Simulation summary

crystal  symmetry  case  method  result  measured
chromium niobium tungsten oxide Cr2NbWO8  Cm, no. 8  -  r²SCAN  density 5.70 g/cm³; cohesive energy 6.14 eV/atom  -
elpasolite Rb2NaYF6  Fm-3m  -  r2SCAN+rVV10  density 3.91 g/cm³; energy above competing phases 7 meV/atom; cohesive energy 4.87 eV/atom  -
MoB3P5  P3m1  no spin  r²SCAN  density 3.97 g/cm³; cohesive energy 5.02 eV/atom; states at Fermi level 0.031 per eV per atom  -
Pt2MnAl  I4/mmm  -  r²SCAN  volume 14.5 Å³ per atom  -
Cs2PdI5Br  I4mm, no. 107  -  r2SCAN+rVV10  formation energy -0.98 eV per atom  -
Be3SbF9  R3  -  r2SCAN+rVV10  volume 13.3 Å³ per atom  -
titanium rhenium germanide TiReGe  P-62m, no. 189  -  r²SCAN  formation energy -0.52 eV per atom  -
titanium tantalum oxide TiTa2O3  P4/mmm, no. 123  -  GGA-PBE  volume 12.2 Å³ per atom  -
TlTaS3  Cmc21  -  r²SCAN  magnetic moment 0.00 μB per atom  -
Ni2MnI2  P-3m1  -  r2SCAN+rVV10  volume 21.5 Å³ per atom  -
CaB2C2  I4/mcm, no. 140  -  r²SCAN  density 2.70 g/cm³; cohesive energy 6.37 eV/atom  -
MoAl5 intermetallic  P6322, no. 182  -  r²SCAN  volume 15.1 Å³ per atom  volume 15.43 Å³/atom (diffraction)
francium indium bromide Fr2InBr5  P4/mmm, no. 123  -  r2SCAN+rVV10  density 4.90 g/cm³; energy above competing phases 26 meV/atom  -
MnSe  P63mc  -  GGA-PBE  formation energy -0.43 eV per atom  MnSe (Fm-3m): formation enthalpy -156 kJ/mol (give or take 0.054, at 298 K, by Knudsen effusion)
NaRhTl2  Cmcm  -  r²SCAN  magnetic moment 0.00 μB per atom  -
cesium iridium oxide Cs4IrO4  C2/m, no. 12  -  r2SCAN+rVV10  formation energy -1.40 eV per atom  -
LaB3O6  R3, no. 146  -  r²SCAN  density 5.08 g/cm³; energy above competing phases 25 meV/atom; cohesive energy 6.91 eV/atom  LaB3O6 (C2/c): density 4.219 g/cm³ (single crystal, calculated from X-ray cell)
Cs2Hf6O13  C2/m  -  r2SCANh  computed least direct gap 6.21 eV; density 7.69 g/cm³  -
BaBeGe2S6  P1, no. 1  -  r2SCANh  formation energy -1.05 eV per atom  -
sodium lutetium iron oxide Na4Lu3FeO8  C2/m, no. 12  -  r2SCAN+U  magnetic moment 0.00 μB per atom  -
silver copper iron fluoride AgCuFeF6  C2, no. 5  -  r²SCAN  volume 13.7 Å³ per atom  -
CuMnOF2  P1, no. 1  -  r2SCAN+rVV10  density 4.60 g/cm³; energy above competing phases 164 meV/atom; cohesive energy 4.34 eV/atom  -
BeB7  Cm  -  diffusion Monte Carlo on cohesion (with LDA's fixed nodes, against r2SCAN)  correction by diffusion Monte Carlo to the cohesive energy -0.22 eV per atom  -
sodium indium oxide NaInO2  R-3m, no. 166  -  r²SCAN  formation energy -1.88 eV per atom  -